* GaIn5P4Sb2 (space group No. 21): B1WC calculated electronic band gap 0.6 eV
* CaMg2Y3Te3Se3 (space group Cm): r2SCAN+SOC (remark: doubtful: it includes the strain energy of another functional's geometry) ΔH_f -1.6 eV/atom
* W2Ba3O9 (space group No. 166): GGA-PBEsol one-third of the trace of the high-frequency dielectric tensor 4.982, directionally averaged long-wavelength refractive index 2.232, birefringence Δn (n_e − n_o) -0.141
* LiEuSF (space group No. 129): PBEsol+U electron band mass 0.55 m0
* CuTi (space group No. 51): r²SCAN lowest q = 0 optical phonon frequency ν_opt (minus sign if imaginary) 108.7 1/cm
* AlScY2O6 (space group No. 148), on the lattice of La2ScAlO6: DFT-LDA calculated electronic band gap 4.2 eV
* Sr2CoAuO (space group P4/mmm): GGA-PBEsol bulk modulus K 71 GPa
* YAg2RbCl6 (space group No. 148), on the lattice of KAg2YCl6: r2SCANh+SOC calculated lowest direct band-gap energy E_dir 4.607 eV
* α-molybdenum(IV) telluride, +1% uniaxial strain along [11-20], other dimensions held: M08-HX calculated lowest direct band-gap energy E_dir 3.297 eV [observed: MoTe2 (P63/mmc): smallest direct gap = 1.06 eV (roughly, as the A exciton's energy, at an unstated temperature, by spectroscopic ellipsometry, on exfoliated multilayer flakes)]
* Na4BrCl3 (space group No. 38): GGA-PBEsol one-third of the trace of the high-frequency dielectric tensor 2.127, directionally averaged long-wavelength refractive index 1.458
* GaSc3C (space group No. 194): GGA-PBEsol volume per atom 17 Å³ per atom
* In2AuPd (space group No. 164): HSE lowest q = 0 optical phonon frequency ν_opt (minus sign if imaginary) 87.79 1/cm
* CaO2 (space group C2/c), +3% uniaxial strain along [010]: r²SCAN static k value 9
* In2Ba3O6 (space group No. 139), +2% uniaxial strain along [110], other dimensions held: r²SCAN lowest q = 0 optical phonon frequency ν_opt (minus sign if imaginary) 53.63 1/cm, one-third of the trace of the high-frequency dielectric tensor 4.286, directionally averaged long-wavelength refractive index 2.070
* ScIn2N3 (space group P-3m1): PET-OMat-S+D3(BJ) (machine-learned potential) bulk modulus K 182 GPa
* K4SeTe (space group No. 166): r²SCAN electron band mass 0.33 m0
* PtCuRu2O8 (space group No. 71): GGA-PBEsol ρ_calc 7.883 g/cm^3, ⟨d_NN⟩ 1.920 Å, lattice parameter a 6.196 Å, lattice constant b 6.269 Å, c 6.387 Å, average distance from the Cu site to its 6 nearest neighbors 2.002 Å
* YScInGaN4 (space group Pm): PBEsol0 calculated electronic band gap 2.6 eV
* HfSnSSe3 (space group No. 156): SCAN directional harmonic mean hole mass ⟨1/m_h*⟩⁻¹ 0.292 m0
* Ti4N3 (space group No. 65), -2.25% uniaxial strain along [010]: r²SCAN density of electronic states g(E) within roughly 0.2 eV on either side of the Fermi level 0.484 states/eV per atom, strain energy 5.149 meV/atom, tension-positive uniaxial stress -7.093 GPa
* Mg2Cd2SSe3 (space group No. 156): LAK calculated electronic band gap 2.0 eV
* Te2O3F2 (space group No. 2), +2% biaxial strain in the (001) plane: r2SCAN+D3(BJ) lattice strain Δd/d_0 of the (001) planes -0.661 %
* plumbous oxide (space group No. 198): HSE calculated lowest direct band-gap energy E_dir 3.201 eV [observed: PbO (P4/nmm): smallest direct gap = 2.84 eV (300 K, optical absorption)]
* ZnHf4N2S (space group No. 187): HISS density of electronic states g(E) within roughly 0.2 eV on either side of the Fermi level 0.258 states/eV per atom